monoclinic Fe3Se4 (C2/m): theory against experiment

Density. Calculations give 6.07 g/cm³ with r2SCAN+rVV10 and 7.01 g/cm³ with DFT-PBE. Measurements give 6.52 g/cm³ (monoclinic, pseudo NiAs type, powder, 293 K, X-ray density from cell, neutron diffraction).

Net moment. Calculations give 0 μB/atom with r2SCAN+rVV10 and 0.647 μB/atom with DFT-PBE. Experiment gives 0.1286 μB (saturation moment per atom, powder, experimental value quoted from Lambert-Andron 1969), 0.09857 μB (saturation moment per atom, experimental value quoted from Adachi 1961), 0.0986 μB (saturation moment per atom, ordered NiAs type) and 0.1671 μB (saturation moment per atom, powder, experimental value quoted from Tewari 2020).